In the lab, unstrained MgSiN2 (wurtzite-derived orthorhombic, Pna21) shows a highest zone-centre phonon of 1026 cm⁻¹ (powder, Raman). According to DFT (PBE), MgSiN2 (magnesium silicon nitride) in R3m, No. 160 (biaxially strained by +3% in the (0001) plane, cell otherwise fixed) (remark: without LO-TO splitting) has a highest zone-center phonon of 994 cm⁻¹.
According to DFT (PBEsol), a sheet of MoSSe (-1% biaxial strain in its plane) (remark: without LO-TO splitting) has a highest zone-center phonon of 432 cm⁻¹.
According to WC, Bi2AlGa in P3m1, No. 156 (remark: without LO-TO splitting) has a highest zone-center phonon of 288 cm⁻¹.
At the PBE+D3(BJ) level, MoWSe4 in Pmmn, No. 59 (uniaxial strain ∥ [001]: -3%) (remark: without LO-TO splitting) shows a highest zone-center phonon of 342 cm⁻¹.